First-principles data

r2SCAN+rVV10 predicts that ordered LaTe0.25S0.75 [P63/mmc] has a volume of 27.3 Å³/atom.
r²SCAN predicts that GdRhIn2 [Cmcm] has a volume of 21.9 Å³/atom.
r2SCAN+rVV10 gives AgZnInSe3 [Cm] a volume of 25.8 Å³/atom.
As measured, Mg2GeO4 (Fd-3m) has a volume of 10.01 Å³/atom (diffraction). r²SCAN gives magnesium orthogermanate [Pnma] a volume of 10.9 Å³/atom.
Measurements on PbO (P4/nmm) find a volume of 19.67 Å³/atom (182 K, diffraction). r²SCAN gives PbO [P4/nmm] (no spin) a volume of 21.2 Å³/atom.
r2SCAN+rVV10 predicts that ZrPtCu4 [F-43m] has a volume of 13.3 Å³/atom.
r²SCAN predicts that erbium hafnate [Fd-3m] has a volume of 12.8 Å³/atom.
As measured, YbO (Fm-3m) has a volume of 14.35 Å³/atom (diffraction). r2SCAN+rVV10 gives rock-salt ytterbium monoxide a volume of 13.4 Å³/atom.